| compound | symmetry | case | functional | remark | result | lab value |
|---|---|---|---|---|---|---|
| Au2ZnSnSe4 | C2 | - | PET-OMAD-S (machine-learned potential) | - | cell volume per atom 25.5 Å³ per atom | - |
| ideal β-cristobalite germanium dioxide | - | ε_biax = +2% in the (110) plane, all other strains zero | PET-OMat-S (machine-learned potential) | - | total energy per atom referenced to zero strain 12.49 meV atom⁻¹; mean biaxial stress (tension positive) 4.519 GPa | - |
| TiTa2NbRu4 | #65 | - | SCAN | doubtful: it includes the strain energy of another functional's geometry | formation energy per atom -0.46 eV/atom | - |
| Mg2Cd4ZnSe7 | #160 | uniaxial strain ∥ [0001]: +1% | DFT-PBEsol | - | cell length a 4.216 Å; unit cell dimension c 73.33 Å; ρ 4.928 g/cc; average nearest-neighbor distance 2.571 Å; shortest Zn–neighbor distance in the first coordination shell 2.449 Å; longest Zn bond length in the first coordination shell 2.533 Å | - |
| alpha-quartz silica | - | ε_biax = -1.5% in the (11-20) plane | r2SCAN+D3(BJ) | - | calculated band-gap energy 6.61 eV | unstrained SiO2 (quartz, P3121): band gap 9.0 eV (approximate) |
| Sn2GeSi | Pmm2 | -1% biaxial strain in the (001) plane | GFN1-xTB (tight binding) | - | total energy per atom referenced to zero strain 1.395 meV atom⁻¹; mean biaxial stress (tension positive) -0.752 GPa | - |
| Bi2RuFeO6 | #146 | - | WC | - | calculated band-gap energy 0.00 eV | - |
| GdYMnSe4 | #4 | - | PBE+U | - | cell length a 3.988 Å; unit-cell edge length b 13.48 Å; unit cell dimension c 6.783 Å; conventional unit-cell parameter β 107.1 degrees | - |
| TiSi2C3 | #156 | - | r2SCAN+rVV10 | - | N(E) within ~0.2 eV of E_F 0.353 states/eV per atom | - |
| ordered Na0.5Li0.5H | #123 | ε_biax = -1% in the (001) plane | PBE+D3(BJ) | - | calculated smallest valence-to-conduction band gap at the same k-point 4.045 eV | - |
| LaHf2Zr | Pmm2 | - | DFT-PBE | - | formation energy per atom 0.18 eV/atom | - |
| Fe2CoPt | #25 | ε_biax = -0.8% in the (001) plane | DFT-PBE | - | longest Co bond length in the first coordination shell 3.028 Å | - |
| monoclinic zirconia | #14 | - | DFT-HSE06 | - | calculated band-gap energy 5.22 eV | band gap 5.83 eV (monoclinic, direct) |
| MoO3 | - | sheet, +0.75% biaxial strain in its plane | HSE06@PBE | - | calculated smallest valence-to-conduction band gap at the same k-point 4.294 eV | - |
| AgCu2Sn | #166 | pressurized to 4.5 GPa | SevenNet-l3i5 (machine-learned potential) | - | cell volume per atom 15.7 Å³ per atom | - |
| Cs2SnCdI6 | #83 | - | DFT-PBE | - | cell volume per atom 46.2 Å³ per atom | - |
| ordered Sn0.5GeSi1.5N4 | #6 | uniaxial strain ∥ [100]: -3% | DFT-PBEsol | - | longest Sn bond length in the first coordination shell 2.034 Å; avg. transverse strain ε_T 0.811 % | - |
| GaIn2BP4 | Pm | +1.5% shear strain between [010] and [001] | DFT-PBE | - | average nearest-neighbor distance 2.234 Å; shortest Ga–neighbor distance in the first coordination shell 2.353 Å; longest Ga bond length in the first coordination shell 2.568 Å | - |
| Cr4Pd2B | Fd-3m | - | DFT-PBE | - | cell volume per atom 12.7 Å³ per atom | - |
| La2Ag17 | R-3m | - | optB88-vdW | - | calculated band-gap energy 0.00 eV | - |
| HfVO4 | #26 | - | DFT-r2SCAN | - | magnetic moment per atom 0.17 μ_B/atom | - |
| kalsilite KAlSiO4 | #159 | - | GLLB-SC | - | electron effective mass m* 0.54 m0 | - |
| TiSiC2 | #8 | ε_biax = -0.8% in the (001) plane | DFT-PBE | - | calculated smallest valence-to-conduction band gap at the same k-point 1.028 eV | - |
| Ba5Si3 | #140 | - | DFT-PBE | - | cell volume per atom 37.8 Å³ per atom | Ba5Si3 (P4/ncc): volume 36.84 Å³/atom (298 K, diffraction) |
| nickel trialuminide | #139 | - | DFT-PBE | - | ρ 4.066 g/cc; average nearest-neighbor distance 2.713 Å; cell length a 3.837 Å; unit cell dimension c 7.746 Å; mean bond length between the Al site and its 12 nearest neighbours 2.722 Å | NiAl3 (ε, Pnma): density 3.95 g/cm³ |
| WSeTe | - | 2D sheet, under an in-plane biaxial strain of +1.6% | DFT-PBE | - | average nearest-neighbor distance 2.631 Å; distance between the outermost atomic planes 3.458 Å; shortest Te–neighbor distance in the first coordination shell 2.737 Å; longest Te bond length in the first coordination shell 2.737 Å | - |
| ordered Ba0.5Sr0.5ZrO3 | #160 | ε_biax = +0.75% in the (0001) plane | HSE06@PBE | - | calculated band-gap energy 5.13 eV | - |
| Ca3Pt3CdPb | #166 | - | RPBE | - | N(E) within ~0.2 eV of E_F 0.428 states/eV per atom | - |
| HfSiC2 | R3m | +1% uniaxial strain along [1-100] | DFT-PBE | - | total energy per atom referenced to zero strain 0.971 meV atom⁻¹; σ (uniaxial, tension positive) 2.375 GPa | - |
| Nb4CN3 | Pmm2 | at 6 GPa | DFT-PBE | - | longest Nb bond length in the first coordination shell 2.247 Å; volume change -1.907 % | - |
| CsTlF2 | P4/mmm | - | mBJ | - | electron effective mass m* 0.50 m0 | - |
| C54 TiSi2 | Fddd | +1.2% biaxial strain in the (001) plane | DFT-PBEsol | - | cell volume per atom 14.1 Å³ per atom | unstrained TiSi2 (Fddd): volume 14.14 Å³/atom (diffraction) |